DFT results

Compound  Symmetry  System  Functional  Remark  Result  observed
strontium magnesium niobate (Sr3MgNb2O9)  #164  uniaxial strain ∥ [11-20]: +1%  SevenNet-l3i5 (machine-learned potential)  -  energy relative to the unstrained cell 0.725 meV/atom; uniaxial stress, positive in tension 1.736 GPa  -
ScMn6Ge6  P6/mmm  +1% uniaxial strain along [1-100]  PET-OMat-S (machine-learned potential)  -  energy relative to the unstrained cell 1.012 meV/atom; uniaxial stress, positive in tension 2.303 GPa  -
tantalum phosphide (TaP)  #109  uniaxial strain ∥ [100]: -2.4%  r²SCAN  -  volume 15.6 Å³/atom  -
AlGa2O6Sc  #146  R3 site ordering, fraction of unlike pairs = 23%  revPBE  doubtful: it includes the strain energy of another functional's geometry  formation energy -2.34 eV/atom  -
PtTe2  P-3m1  -  r2SCAN+rVV10  -  lowest optical phonon at the zone centre (negative if imaginary) 105.3 cm⁻¹  -
Al3As2GaPSb  #38  (001) in-plane biaxial strain of +2.4%  r2SCAN+D4  -  calculated smallest direct gap 0.998 eV  -
hexagonal-diamond Ge  P63/mmc  +1.2% biaxial strain in the (0001) plane  PET-MAD-S 1.6 (machine-learned potential)  -  volume 23.5 Å³/atom  unstrained Ge (Fd-3m): volume 22.63 Å³/atom (diffraction)
CdFeSSe  Cm  -  PBEsol  -  formation energy -0.27 eV/atom  -
Fe6KLuO8  #148  -  PBE+U  -  formation energy -1.79 eV/atom  -
Bi4CdTe7  #164  at 4 GPa  B3LYP  -  calculated smallest direct gap 1.026 eV  -
cubic LaAlO3  Pm-3m  -  PET-OMat-S (machine-learned potential)  -  volume 11.1 Å³/atom  volume 11.11 Å³/atom (diffraction)
GeN4Si2  #9  (001) in-plane biaxial strain of -2%  PBEsol  -  mean electron effective mass 0.99 m_e  -